- monoclinic Cr₂Mn in No. 12, (010)-plane biaxial strain: -1.5%: PBEsol volume 10.7 Å³/atom
- monoclinic Sn₃Ge₇Si₂ in No. 8, (010)-plane biaxial strain: +1%: r2SCAN lattice constant a 15.59 Å, lattice constant b 4.089 Å, lattice constant c 9.982 Å, density 4.998 g/cm³, mean distance to the nearest neighbour 2.503 Å, shortest distance from Ge to its first shell of neighbours 2.418 Å
- tetragonal Ag₂LaYS₄ in No. 119: PBEsol mean electron mass 0.25 m_e
- tetragonal ordered Sr₀.₈Ba₀.₂S in No. 139: r2SCAN density 3.732 g/cm³, mean distance to the nearest neighbour 3.016 Å, lattice constant a 4.340 Å, lattice constant c 30.62 Å, mean distance from the Ba site to its 6 nearest neighbours 3.100 Å
- orthorhombic V₃SiO in No. 63: r2SCAN density of states within about 0.2 eV of the Fermi level 0.584 states/eV per atom
- orthorhombic B₄BiAsSb₂ in No. 38, ε_biax = +1.6% in the (001) plane, all other strains zero: HSE06 calculated smallest direct gap 0.973 eV, median energy of the optical transitions 5.389 eV, energy relative to the unstrained cell 7.041 meV/atom, mean in-plane stress, positive in tension 3.986 GPa
- cubic P in No. 205, under 4.5 GPa pressure: HSE06+D3(BJ) (remark: doubtful) density of states within about 0.4 eV of the Fermi level 0.231 states/eV per atom
- monoclinic Ta₅Ru in No. 12: r2SCAN shortest distance from Ta to its first shell of neighbours 2.775 Å, longest distance from Ta to its first shell of neighbours 3.314 Å
- PtGe in P-6m2: WC (remark: doubtful: it relaxed to a cell whose proportions differ from the given one's by over 8%) volume 17.5 Å³/atom; vs experimental value: PtGe (Pnma): volume = 16.08 Å³/atom (diffraction)
- trigonal Ni₂In₃ in No. 164, under uniaxial strain of +1.5% in the [112̄0] direction, other dimensions fixed: r2SCAN mean distance to the nearest neighbour 2.632 Å, shortest distance from Ni to its first shell of neighbours 2.629 Å, longest distance from Ni to its first shell of neighbours 2.972 Å
- trigonal Al₆Se₅S in No. 156, (0001)-plane biaxial strain: -3%: r2SCAN+D3(BJ) volume 23.2 Å³/atom
- Hf2ZrSe4Te2 in Cm: r2SCAN+D3(BJ) energy of formation -1.37 eV/atom
- Cd3BeS2Te2 in Pm, +1.5% biaxial strain in the (001) plane: r2SCAN volume 27.4 Å³/atom
- orthorhombic C₄H₁₀N₂O₄ in No. 56, (010)-plane biaxial strain: +1%: r2SCAN+D3(BJ) energy relative to the unstrained cell 0.146 meV/atom, mean in-plane stress, positive in tension 0.287 GPa
- cubic TaNi₇ in No. 225, keeping the CrNi₇ lattice: PBEsol+DMFT calculated band gap 0.00 eV
- ZrRuSi in Pnma, -2.4% uniaxial strain along [001]: r2SCAN volume 16.1 Å³/atom; vs experimental value: unstrained ZrRuSi (P-62m): volume = 15.78 Å³/atom (diffraction)
- rhombohedral CdPb₄S₄Se in No. 160, +1.5% uniaxial deformation along [112̄0]: r2SCAN lattice constant a 4.181 Å, lattice constant c 50.97 Å, density 7.341 g/cm³, mean distance to the nearest neighbour 2.903 Å, shortest distance from Pb to its first shell of neighbours 2.944 Å, longest distance from Pb to its first shell of neighbours 3.075 Å
- monoclinic GaVO₄ in No. 13, keeping the GaTaO₄ lattice: PBEsol onset of strong absorption (10 per μm) 1.972 eV, reflectance at 589 nm 36.29 %, refractive index at 589 nm 3.878, extinction coefficient at 589 nm 0.745, refractive index at 193 nm 1.808, extinction coefficient at 193 nm 1.804
- monoclinic ordered ZrMoSi₀.₂₅Ge₀.₇₅ in No. 6: HSE06 density of states within about 0.4 eV of the Fermi level 0.345 states/eV per atom
- orthorhombic HfSe₂ in No. 62: optPBE-vdW elastic Debye temperature 199.3 K
- hexagonal TaCr₂AlC₂ in No. 194: r2SCAN elastic constant C13 93.49 GPa, elastic constant C33 322.5 GPa, elastic constant C44 110.1 GPa, largest spin moment on one atom 1.940 μB, Poisson's ratio (Hill average) 0.241, longitudinal speed of sound in a polycrystal 6.499 km/s
- trigonal Ni₂PtAl₃ in No. 156, (101̄0)-plane biaxial strain: -0.5%: r2SCAN lattice constant c 12.03 Å, density 8.164 g/cm³, mean distance to the nearest neighbour 2.459 Å, shortest distance from Ni to its first shell of neighbours 2.406 Å, longest distance from Ni to its first shell of neighbours 2.778 Å, strain normal to the (10-10) plane 0.517 %
- In3Ga3P2As4 in P3m1: vdW-DF2 volume 27.9 Å³/atom
- tetragonal NbPd in No. 129: PBEsol energy of formation -0.29 eV/atom
- monoclinic CoNiGeSi in No. 6, (001)-plane biaxial strain: +1%: LDA calculated band gap 0.00 eV
- trigonal PtSn₂V₂S₁₀ in No. 164: r2SCAN+D3(BJ) energy of formation -0.73 eV/atom
- triclinic ordered AlSeBr₀.₂₅Cl₀.₂₅I₀.₅ in No. 1: vdW-DF2 (remark: doubtful) mean electron mass 0.42 m_e
- orthorhombic NiPt₃Te₄ in No. 69: HSE06 (remark: doubtful: it includes the strain energy of another functional's geometry) energy of formation -0.42 eV/atom
- monoclinic CaCuO₂ in No. 11: LDA density of states within about 0.2 eV of the Fermi level 0.254 states/eV per atom
- orthorhombic BaGa₂B₂O₇ in No. 63: HSE06 calculated band gap 6.01 eV
- cubic Ru₂NiAl in No. 225, (001)-plane biaxial strain: +1%: r2SCAN volume 12.8 Å³/atom
- MnRh in Pm-3m: PBEsol bulk modulus 206 GPa